First-principles data

compound & symmetry & case & theory & remark & result & measured \\
\hline
Mg$_{6}$Pd$_{2}$AlGa & Pmm2, orthorhombic & under uniaxial strain of +0.5% in the [010] direction & HSE06 & - & volume 19.3 Å³ per atom & - \\
InAl$_{3}$P$_{2}$SbAs & Cm, monoclinic & - & HSE06 & - & shortest distance from As to its first shell of neighbours 2.447 Å; longest distance from As to its first shell of neighbours 2.484 Å & - \\
CsBaAs & P$\bar{6}$2m, hexagonal & - & HSE06 & - & energy of formation -0.63 eV per atom & - \\
CaTa2O6 & C2/m & - & HSE06 & - & calculated smallest direct gap 5.821 eV & - \\
ordered Sr$_{0.5}$Ca$_{0.5}$Te$_{2}$ & P4/nbm, tetragonal & - & PET-OMat-S (machine-learned potential) & - & lowest optical phonon at the zone centre (negative if imaginary) 33.58 cm⁻¹ & - \\
SiSSe & P21/c & +1% uniaxial strain along [001] & rev-vdW-DF2 & - & median energy of the optical transitions 5.916 eV; energy relative to the unstrained cell 0.348 meV/atom; uniaxial stress, positive in tension 0.513 GPa & - \\
alpha-carbon monoxide & P2$_{1}$3, cubic & under uniaxial strain of -1.2% in the [001] direction & DD-RSH-CAM & - & onset of strong absorption (10 per μm) 13.16 eV; reflectance at 589 nm 1.515 %; refractive index at 589 nm 1.281; extinction coefficient at 589 nm 0.000; refractive index at 193 nm 1.311; extinction coefficient at 193 nm 0.000 & CO (P213): refractive index 1.3 (film, at 632.8 nm, 20 K, laser interferometry) \\
Sc$_{4}$IrCu$_{3}$ & P4/mmm, tetragonal & - & PBEsol & - & elastic constant C33 153.4 GPa; elastic constant C44 57.92 GPa; Poisson's ratio (Hill average) 0.330; longitudinal speed of sound in a polycrystal 4.896 km/s; transverse speed of sound in a polycrystal 2.465 km/s; elastic Debye temperature 323.6 K & - \\
KGaOS & Pmm2 & - & LDA & - & energy of formation -1.43 eV per atom & - \\
CoCuIn & I4mm & at 4 GPa & r2SCAN & - & calculated band gap 0.00 eV & - \\
Ni$_{7}$Zn & Fm$\bar{3}$m, cubic & - & MACE-MPA-0 (machine-learned potential) & - & lowest optical phonon at the zone centre (negative if imaginary) 123.5 cm⁻¹ & - \\
Zn$_{2}$LaSi$_{2}$ & P4/mmm, tetragonal & using the Mg$_{2}$LaSi$_{2}$ cell parameters & HSE12s & - & density of states within about 0.2 eV of the Fermi level 0.242 states/eV per atom & - \\
Cs$_{3}$RbIr$_{2}$Cl$_{2}$Br$_{10}$ & Pmm2, orthorhombic & - & HSE12 & - & net moment 0.11 μB per atom & - \\
CsLaPb2O6 & P4/mmm & - & r²SCAN+D3(BJ) & - & volume 15.5 Å³ per atom & - \\
MnCo$_{4}$Ga$_{3}$ & P4/mmm, tetragonal & - & PET-OMat-S (machine-learned potential) & without LO-TO splitting & top optical phonon 292 cm⁻¹ & - \\
TiNi$_{5}$ & C2/m, monoclinic & - & PBEsol & - & energy of formation -0.30 eV per atom & - \\